V3W2Cr (Cmmm, #65) by r²SCAN => V/N 14 Å3/atom
Ba6Ge2NF (Fm-3m, #225) by r²SCAN+rVV10 => V/N 31 Å3/atom
FePuF6 (P-1, #2) by r²SCAN+U => V/N 15 Å3/atom
CaLa2YSe4 (P2/m, #10) by r²SCAN+rVV10 => V/N 26 Å3/atom
BaPd4P2 (P42/mnm, #136) by r²SCAN => V/N 18 Å3/atom
ordered Na1.5Li0.5TcO3 (C2/m, #12) by r²SCAN => V/N 11 Å3/atom
Ca2PtSi3 (P6/mmm, #191) by r²SCAN => V/N 21 Å3/atom
CsZr2Cl7 (P21/m, #11) by r²SCAN+rVV10 => V/N 27 Å3/atom
KNpTiO5 (C2/c, #15) by r²SCAN => V/N 16 Å3/atom
In3SnI5 (C2/c, #15) by r²SCAN+rVV10 => V/N 37 Å3/atom
ZnCrN2 (Pna21, #33) by r²SCAN => V/N 11 Å3/atom
Cs2AgSe6 (P-1) by r²SCAN+rVV10 => V/N 33 Å3/atom
C8H8ClNO2 (P21, #4) by r²SCAN+rVV10 => V/N 10 Å3/atom; vs experiment: volume 10.68 Å³/atom (293 K, diffraction)
Ag2ZnSbS4 (I-4, #82) by r²SCAN => V/N 24 Å3/atom
Ti4Co4Si7 (I4/mmm) by r²SCAN => V/N 13 Å3/atom
Rb2PbUTe4 (P2/m, #10) by r²SCAN+rVV10 => V/N 39 Å3/atom
Ca3Pt2In (Immm) by r²SCAN => V/N 24 Å3/atom
YbHgF4 (P4/mmm, #123) by r²SCAN => V/N 15 Å3/atom
BaPdIn4 (Cmcm, #63) by r²SCAN => V/N 26 Å3/atom
Ta6Rh5Pd (Immm, #71) by r²SCAN => V/N 16 Å3/atom
Pd5AuP (P4/mmm) by r²SCAN => V/N 15 Å3/atom
BaAu3Si (R3m, #160) by r²SCAN => V/N 23 Å3/atom
Ba3In4Sn4 (Immm) by r²SCAN => V/N 33 Å3/atom
Np2O2Se (P-3m1) by r²SCAN => V/N 19 Å3/atom